formula & space group & case & theory & vL (polycrystal) [km s⁻¹] & shear sound speed (polycrystalline) [km s⁻¹] & Debye temperature from elastic constants [K] & expt. \\
\hline
BeAu & Pm-3m & - & PET-OMAD-S (machine-learned potential) & 3.993 & 1.873 & 269.9 & BeAu (B20 (FeSi type), P213): Debye temperature 295 K (calorimetric, low-temperature heat capacity) \\
FeSi-type RuSi & - & - & PET-OMAD-S (machine-learned potential) & 6.242 & 3.301 & 468.7 & - \\
ScP & Fm-3m & on the lattice of ScAs & PET-OMat-S (machine-learned potential) & 6.542 & 4.034 & 482.6 & - \\
NaLi₂As & Fm-3m & - & PET-OMat-S (machine-learned potential) & 4.846 & 2.937 & 378.4 & - \\
Ca3NTl & Pm-3m & - & PET-OMAD-S (machine-learned potential) & 4.353 & 2.487 & 288.6 & - \\
TiPtSi & F-43m & - & PET-OMAD-S (machine-learned potential) & 5.470 & 2.750 & 359.9 & - \\
ZrNbC2 & P4/mmm & - & GGA-PBEsol & 8.595 & 5.205 & 752.4 & - \\
V₃W & Fm-3m & - & GGA-PBEsol & 5.457 & 2.366 & 333.2 & - \\